DFT results

formula & symmetry & system & measured & functional & result \\
\hline
mercury–sulfur complex in GaN & - & - & - & VASP (PBE+U) & hole capture barrier height 0.0710 eV; E$_{em}$ 2.42 eV \\
trigonal Ac$_{2}$TeS$_{2}$ & P$\bar{3}$m1 & P replacing S & - & the study of a defect (r2SCAN+rVV10, against HSE06's band edges) & defect formation energy for a midgap Fermi level, minimized over the allowed atomic chemical potentials 0.92 eV \\
TbIn(PO4)2 & I-4m2 & - & - & DFT (r2SCAN) & Raman shift of the strongest line above 50 cm⁻¹ 1010 cm^-1; Raman efficiency of the most intense line above 50 cm⁻¹ 42.7 10⁻⁹ per cm and steradian; differential Raman cross-section per unit volume summed over all non-LO lines above 50 cm⁻¹ 149.5 10⁻⁹ per cm and steradian; area of the dominant Raman line normalised to that of the whole spectrum 29 %; highest Γ-point phonon frequency without LO–TO splitting 1077 cm^-1 \\
orthorhombic RhZrGe & Pnma & - & - & r2SCAN+rVV10 & magnetization M 0.00 μ_B/atom \\
orthorhombic FeSi$_{2}$ & Cmcm & - & - & DFT (r2SCAN) & maximum on-site magnetic moment 0.86 μB; magnetic polarization J 0.00 T; absolute value of the spin polarization at E$_{F}$ 0.0 %; min(E$_{non}$-FM) − E$_{FM}$ -19 meV per magnetic atom \\
C14 Laves phase Cu$_{3}$Mg$_{2}$Si(10$\bar{1}$0) & - & - & - & DFT (r2SCAN) & workfunction 4.01 eV \\
monoclinic AlTlS$_{2}$ & C2/m & - & - & hybrid DFT (HSE06) & calculated direct gap E$_{g}$^dir 3.37 eV; density ρ 4.43 g/cm3; E$_{compound}$ − E$_{competing}$ phases 34 meV per atom \\
hexagonal Ni$_{6}$Si$_{2}$B & P$\bar{6}$2m & - & volume = 10.38 Å³/atom (diffraction) & DFT (r2SCAN) & volume 10.0 A^3/atom \\
orthorhombic BeZnO$_{2}$ & Pna2$_{1}$ & - & - & G0W0 from r2SCAN & calculated G₀W₀ gap 5.73 eV \\
triclinic Sn$_{2}$Cu$_{8}$S$_{9}$ & P1 & - & - & DFT (PBEsol) & magnetization M 0.00 μ_B/atom \\
monoclinic InMg$_{2}$AgTe$_{4}$ & P2$_{1}$/m & - & - & DFT (r2SCAN) & volume 30.1 A^3/atom \\
Si: the Si(001) surface with 1 Ga and 3 H added, structure 1bc3eb & - & - & - & our DFT code (PBEsol) & ΔE vs. initial structure 0.48 eV \\